Simulation summary

[PBEsol] ScRhZn4 in F-43m: elastic tensor component C44 = 83.34 GPa, Poisson's ratio (Voigt–Reuss–Hill average) = 0.241, speed of sound (longitudinal, polycrystalline) = 5.574 km s⁻¹, isotropic aggregate VS = 3.256 km s⁻¹, θD from elastic constants = 445.0 K
[r²SCAN+rVV10] ZrS2 in R-3m: minimum optical phonon frequency ω_min at the Γ point (imaginary modes negative) = 159.9 cm^-1
[MACE-MPA-0 (machine-learned potential)] IrGa2 in Immm: bulk elastic modulus = 156 GPa
[CHGNet 0.3.0 (machine-learned potential)] Sr2MnO3 in C2/m (remark: doubtful: it relaxed to a cell whose proportions differ from the given one's by over 8%): V/N = 15.8 Å³/atom
[HISS] In4BP4As in I-4m2, under 1 GPa pressure: V/N = 22.3 Å³/atom
[PBEsol] In7P5As2 in R3m: minimum optical phonon frequency ω_min at the Γ point (imaginary modes negative) = 27.57 cm^-1
[PBEsol] Ga2AsBi in R3m (remark: doubtful; metallic, and in good metals electrons carry most of the heat; the lattice part leaves out scattering by electrons, so may be too high): lattice thermal conductivity at 300 K, averaged over x, y and z = 8.394 W/(m·K), c-axis component of the lattice thermal conductivity tensor at 300 K = 6.901 W/(m·K), κl,avg (300 K, no isotope scattering) = 8.446 W/(m·K)
[PBEsol] orthorhombic Ag3Sn, -0.75% [010] uniaxial strain: minimum optical phonon frequency ω_min at the Γ point (imaginary modes negative) = 64.97 cm^-1
[HSE06] In3AlP2As2 in Amm2, +1.5% [001] uniaxial strain: calculated direct gap Eg,dir = 1.224 eV, strain energy per atom = 1.167 meV/atom, applied uniaxial stress (σ > 0 for tension) = 0.991 GPa
[LDA] Sr3PbO4 in Amm2, +1.5% biaxial strain in the (100) plane: calculated direct gap Eg,dir = 2.000 eV
[r²SCAN+SOC] Zr2NbSi2 in P4/mbm (remark: doubtful: it includes the strain energy of another functional's geometry): formation energy per atom = -0.91 eV/atom
[HISS+SOC] Sc2Cu3Zn in P-3m1, in the Sc2Ir3Zn lattice: calculated band gap = 0.00 eV
[r2SCAN] ZnCu7 in Fm-3m: electron-phonon interaction constant lambda = 0.158, electronic mean free path at T = 300 K = 29.67 nm
[PBEsol] Ba2LuVO6 in Fm-3m (remark: doubtful: two programs disagree under PBEsol): orientationally averaged effective hole mass (harmonic average) = 2.757 m0
[SevenNet-l3i5 (machine-learned potential)] CsK2Br3 in Immm (remark: without LO-TO splitting): highest-frequency Γ mode without LO–TO splitting = 102 cm^-1
[r2SCAN] InGaB4N6 in Cm (remark: doubtful): mean electronic dielectric constant ε∞ = 5.272, zero-frequency electronic refractive index (directional average) = 2.296
[r2SCAN] perovskite KZnF3 in Pm-3m, +1.5% biaxial strain in the (001) plane: lattice thermal conductivity at 300 K, averaged over x, y and z = 2.993 W/(m·K), κph(300 K) perpendicular to the c axis = 2.879 W/(m·K), c-axis component of the lattice thermal conductivity tensor at 300 K = 3.220 W/(m·K), κl,avg (300 K, no isotope scattering) = 3.001 W/(m·K) [lab value: unstrained KZnF3 (Pm-3m): thermal conductivity 5.5 W/(m K) (295 K)]
[rSCAN] Sr2CaSnTeSe3 in Pm (remark: doubtful: it includes the strain energy of another functional's geometry): ΔH_mix relative to Sr2CaSnTe4 (P2/m) and Sr2CaSnSe4 (P2/m) = 20.80 meV/atom
[HSE06] MoRh2 in Immm: V/N = 14.0 Å³/atom
[BEEF-vdW] InS in R3m, -3.6% (0001) biaxial strain: strain energy per atom = 21.25 meV/atom, mean in-plane stress (negative in compression) = -3.385 GPa
[r2SCAN] ilmenite-type MgGeO3 in R-3, +1% [0001] uniaxial strain: average strain perpendicular to the loading direction = -0.164 %
[HSE06] RbPbIrH6 in P3m1: calculated band gap = 2.83 eV
[HSE06] AlSb in P42/mnm, -1% [110] uniaxial strain: V/N = 30.8 Å³/atom [lab value: unstrained AlSb (F-43m): volume 28.86 Å³/atom (diffraction)]
[PBEsol] Rb2AcYS4 in P2/m: minimum optical phonon frequency ω_min at the Γ point (imaginary modes negative) = 57.57 cm^-1, mean electronic dielectric constant ε∞ = 4.779, zero-frequency electronic refractive index (directional average) = 2.186